Simulation summary

| Formula | Symmetry | Case | Functional | Remark | Result | experiment |
|---|---|---|---|---|---|---|
| ZrTa₂C₃ | P3̄m1 | - | r2SCAN | - | electronic density of states near the Fermi level (within about 0.2 eV) 0.272 states/eV per atom | - |
| GeSc₂Se₂Te₂ | R3m | - | LDA | - | electronic density of states near the Fermi level (within about 0.2 eV) 0.246 states/eV per atom | - |
| W₂MoGe₃Si₃ | Cm | - | PBE | - | electronic density of states near the Fermi level (within about 0.2 eV) 0.149 states/eV per atom | - |
| CaZn2Sb2 | P-3m1 | at 2 GPa | LDA | doubtful | electronic density of states near the Fermi level (within about 0.2 eV) 0.051 states/eV per atom | - |
| zinc-blende FeO | - | same cell size and shape as ZnO | PBEsol | - | electronic density of states near the Fermi level (within about 0.2 eV) 0.933 states/eV per atom; mean Fermi speed 1.628 10⁵ m/s; spin polarisation of the electronic states near the Fermi level -93.99 %; Voigt–Reuss–Hill shear modulus 8.41 GPa; Young's modulus (Voigt–Reuss–Hill average) 24.79 GPa; elastic stiffness coefficient c11 178.8 GPa | unstrained FeO (wüstite, Fm-3m): shear modulus = 47 GPa (298 K, polycrystalline average) |
| NbP | P6₃/mmc | - | PBE | - | electronic density of states near the Fermi level (within about 0.2 eV) 0.425 states/eV per atom; Voigt–Reuss–Hill shear modulus 108.9 GPa; Young's modulus (Voigt–Reuss–Hill average) 273.1 GPa; relative energy vs. the I41md polymorph 54.79 meV atom⁻¹; VRH Poisson's ratio 0.254; polycrystalline P-wave velocity 7.156 km s⁻¹ | - |
| L11 CuPt | R-3m | - | LAK | - | electronic density of states near the Fermi level (within about 0.2 eV) 0.394 states/eV per atom; mean Fermi speed 7.956 10⁵ m/s | - |
| Ta₅NbN₃ | Cm | - | SCAN | - | electronic density of states near the Fermi level (within about 0.2 eV) 0.342 states/eV per atom | - |
| rock-salt AlAs | Fm3̄m | - | r2SCAN | - | electronic density of states near the Fermi level (within about 0.2 eV) 0.347 states/eV per atom; mean Fermi speed 7.432 10⁵ m/s; relative energy vs. the Pa3̄ polymorph 184.6 meV atom⁻¹ | - |
| SrNi2Ge2 | I4/mmm | at 3 GPa | PBEsol | - | electronic density of states near the Fermi level (within about 0.2 eV) 0.650 states/eV per atom | - |
| Sr2TaSnO6 | P4/mmm | at 3 GPa | PBE | doubtful | electronic density of states near the Fermi level (within about 0.2 eV) 0.151 states/eV per atom | - |
| Ga2TeS | P4/mmm | - | PBE | - | electronic density of states near the Fermi level (within about 0.2 eV) 0.336 states/eV per atom; mean Fermi speed 9.090 10⁵ m/s | - |
| ScNbNi2 | Pm | - | r2SCAN | - | electronic density of states near the Fermi level (within about 0.2 eV) 0.658 states/eV per atom; mean Fermi speed 2.137 10⁵ m/s | - |
| NbMnSi | P-62m | - | PBE | - | electronic density of states near the Fermi level (within about 0.2 eV) 0.712 states/eV per atom; spin polarisation of the electronic states near the Fermi level 34.61 %; largest atomic spin magnetic moment 0.813 μB | - |
| BaMnSb₂ | I4/mmm | sheared by +3.6% between the [110] and [001] axes | PBE | not the ground state | electronic density of states near the Fermi level (within about 0.2 eV) 0.816 states/eV per atom; spin polarisation of the electronic states near the Fermi level -15.93 %; largest atomic spin magnetic moment 3.742 μB; strain energy 2.875 meV atom⁻¹; shearing stress 0.827 GPa | BaMnSb2 (I4/mmm): ordered moment = 3.95 μB (for Mn, at 4 K, by neutron diffraction, on a single crystal) |
| IrO₂ | P4₂/mnm | uniaxial strain ε = -2% along [110] | rev-vdW-DF2 | - | electronic density of states near the Fermi level (within about 0.2 eV) 0.478 states/eV per atom | - |